Calculated properties

Task: estimate the PBE result for Ca₂TiSnO₆ (space group P4/mmm, No. 123).
Answer: calculated direct band gap 2.490 eV

Q: What does LDA give for Sn2CuO3 (space group P4/nmm)?
A: The E_f is -1.11 eV atom⁻¹.

In the lab, unstrained FeVO3 (phase not stated) shows a saturation moment per atom of 0.03 μB (4.2 K, at 11 kG, weak net moment, vibrating coil magnetometer).
Q: What does r2SCAN give for FeVO₃ (space group R3c, No. 161) (ε_biax = +3% in the (0001) plane)?
A: The net magnetic moment μ is 1.16 μ_B/atom.

In the lab, SnSSe (alloy, P-3m1) shows a band gap of 1.59 eV (nanostructure, diffuse reflectance).
Q: What does PBE+D3(BJ) give for SnSSe (space group Cm) (-1.6% biaxial strain in the (001) plane)?
A: The calculated band gap is 0.72 eV.

Q: What does PBEsol give for ordered Hf₀.₅Ti₀.₅O₂ (space group I4̄m2, No. 119) (+1% uniaxial deformation along [001])?
A: The lowest zone-centre optic mode frequency (negative when imaginary) is -90.20 1/cm.

Q: What does PBEsol give for ordered In₀.₅Ga₀.₂₅Al₀.₂₅N (space group Pm, No. 6) (-1% uniaxial deformation along [010])?
A: The calculated direct band gap is 0.599 eV.

Task: estimate the PET-MAD-S 1.6+D3(BJ) (machine-learned potential) result for ordered MoSe₀.₅Te₁.₅ (space group P3m1, No. 156) (+2% [112̄0] uniaxial strain, lateral dimensions fixed) (remark: without LO-TO splitting).
Answer: ω_max(Γ) 310 1/cm

Q: What does SCAN give for Cs₂CrCl₄ (space group I4/mmm, No. 139)?
A: The net magnetic moment μ is 0.57 μ_B/atom.